Computed values

Within DFT-r2SCAN, Zn$_{2}$GeSe$_{4}$ [No. 121] is found to have an electron effective mass for density of states calculations of 0.94 m_e, a m*$_{e}$ along the lightest axis of 0.42 m_e, an effective electron mass m$_{n}$* in the direction of largest mass of 0.74 m_e, an energy separation to the next conduction band at the CBM of 1.32 eV, a r2SCAN DOS effective mass of holes of 4.52 m_e and a smallest principal effective mass of holes of 0.80 m_e.
CoRuS4 [P21/c] was studied in time-dependent LDA, where its energy loss at the strongest EEL peak by time-dependent density functional theory equals 24.4 eV.
Within HSE06, on the structure from r2SCAN, of the electrons alone, at long wavelengths, VO2F [Cc] is found to have a n (HSE06) of 2.084 and a Δn (HSE06) of 0.422.
Within PBEsol, Reuss's bound at 300 K, Zr5Bi3As [P63/mcm] is found to have a Reuss-averaged bulk modulus at room temperature (PBEsol) of 100.4 GPa.
ThNCl (thorium nitride chloride) [No. 129] was studied in r2SCAN+D4, where its lowest optical phonon frequency ω$_{opt}$(Γ) equals 97 cm⁻¹, its highest Γ-point phonon frequency including LO–TO splitting equals 636 cm⁻¹ and its minimum eigenvalue of the static dielectric tensor equals 11.88.
GaPO$_{4}$ (gallium orthophosphate) [No. 9] was studied in DFT-r2SCAN, where its static k value equals 4.5. Experimentally, GaPO4 (P3121) has a static permittivity of 6.2 (single crystal, in the basal plane, 293 K, dielectric measurement at 50 kHz).
Within DFT-r2SCAN, BeIn$_{2}$F$_{4}$ [No. 14] (nonmagnetic calculation) is found to have a cell volume per atom of 17.6 A^3/atom.
YAgO2 [P63/mmc] was studied in DFT-HSE06, where its theoretical band gap equals 3.85 eV.
Ca$_{3}$Sn$_{2}$Se$_{5}$ [No. 166] was studied in r2SCAN+rVV10, where its calculated density equals 4.72 g/cc, its formation energy with respect to competing phases equals 42 meV per atom and its cohesive energy equals 4.26 eV atom⁻¹.
Within r2SCAN+D4, HfPI [No. 59] is found to have a cell volume per atom of 29.5 A^3/atom.
YCu$_{3}$O$_{6}$ [No. 166] (nonmagnetic calculation) was studied in r2SCAN+rVV10, where its formation energy per atom equals -1.30 eV atom⁻¹.
BaH$_{2}$S$_{2}$ [No. 36] was studied in DFT-HSE06, where its theoretical minimum direct band gap equals 4.56 eV.
Within DFT-r2SCAN, Sr$_{2}$RhH$_{6}$ [No. 225] is found to have a logarithmically averaged phonon energy ħω_log of 49.7 meV and a λ⟨ω²⟩ (r2SCAN) of 2492 meV².
KCuTiS$_{3}$ [No. 63] was studied in DFT-HSE06, where its theoretical band gap equals 0.59 eV.
Within a calculation of effective masses (r2SCAN on HSE06+D3's structure, without spin-orbit coupling), Zn$_{3}$Se$_{2}$Br$_{2}$ [No. 26] is found to have a mean hole effective mass m$_{h}$* of 0.69 m_e, an electron effective mass for density of states calculations of 0.21 m_e, a m*$_{e}$ along the lightest axis of 0.19 m_e, an effective electron mass m$_{n}$* in the direction of largest mass of 0.28 m_e, an energy separation to the next conduction band at the CBM of 0.92 eV and a DOS effective mass m$_{d}$* for holes of 1.36 m_e.
K$_{2}$AcNb$_{2}$O$_{7}$ [No. 139] was studied in DFT-r2SCAN, where its Allen-Dynes logarithmic average frequency ω$_{ln}$ calculated with the r2SCAN functional equals 33.6 meV and its λ⟨ω²⟩ (r2SCAN) equals 783 meV².
Within DFT-PBEsol, CuS (cupric sulfide) [No. 187] (wavelength: 633, thickness: 200) is found to have a minimum plasma energy over polarizations of 1.54 eV, a ratio of the second-largest to the largest principal plasma energy of 1, an energy width ΔE of the transparent range above the lowest plasmon resonance of 0.38 eV, a power reflection coefficient at 633 nm of 19 %, a Q$_{LSP}$ (−ε′/ε″) at 633 nm of 0.00 and a lightness index L* of 59.
LuYB2O6 [P-1] was studied in DFT-r2SCAN, where its formation energy per atom equals -3.35 eV atom⁻¹.
Within DFT-HSE06, Cs2ZnGeS4 [C2] is found to have a theoretical band gap of 4.06 eV.
Within PBEsol, quasi-harmonic to first order, ScZr2Sn [Cmcm] is found to have an average linear thermal expansion coefficient at room temperature (PBEsol) of 9.7 ×10⁻⁶ K⁻¹, a mean linear CTE (300–1000 K, PBEsol) of 10.2 ×10⁻⁶ K⁻¹, a Grüneisen γ (PBEsol, 300 K) of 1.46 and a PBEsol thermal pressure coefficient at room temperature of 2.76 MPa/K.
Ac$_{2}$O$_{2}$Te [No. 139] was studied in r2SCAN+rVV10, where its formation energy per atom equals -3.32 eV atom⁻¹.
Within DFT-PBEsol, WNi$_{4}$ [No. 87] is found to have a ρ(300 K) for 8 nm × 8 nm wire of 29.5 μΩ cm.
Ca$_{2}$Nb$_{3}$O$_{6}$I [No. 165] was studied in DFT-r2SCAN, where its cell volume per atom equals 17.8 A^3/atom.
MgGa$_{2}$S$_{4}$ (magnesium thiogallate) [No. 164] was studied in optB86b-vdW, where its calculated density equals 3.31 g/cc.
Al$_{2}$HfO$_{5}$ [No. 10] was studied in DFT-r2SCAN, where its formation energy per atom equals -3.37 eV atom⁻¹.
CdAlBr4 [P-3] was studied in DFT-HSE06, where its theoretical band gap equals 3.40 eV.
SrAl2Si2O8 [P-3] was studied in r2SCAN, of the electrons alone, at long wavelengths, where its refractive index equals 1.573 and its optical birefringence equals 0.007. Experimentally, SrAl2Si2O8 (phase not stated) has a refractive index of 1.574 (at 589 nm, least principal value).
Within G₀W₀@r2SCAN (with r2SCAN's spin-orbit coupling added), Mg$_{2}$RuH$_{6}$ [No. 225] is found to have a theoretical spin-orbit-corrected G0W0 minimum direct gap of 4.69 eV and a theoretical difference between the direct and fundamental band gaps (G0W0+SOC) of 0.00 eV.
Within DFT-r2SCAN, Cr$_{3}$Zn$_{2}$C [No. 213] is found to have a net magnetization of 0.40 μ_B/atom.
ZrAuTl [F-43m] was studied in DFT-r2SCAN (remark: without LO-TO splitting), where its ω$_{max}$(Γ) equals 164 cm⁻¹.
Within DFT-PBEsol, CsRb(BF$_{4}$)F [No. 156] is found to have a cell volume per atom of 18.5 A^3/atom.
KNbOCl$_{4}$ [No. 5] was studied in DFT-HSE06, where its theoretical band gap equals 3.68 eV.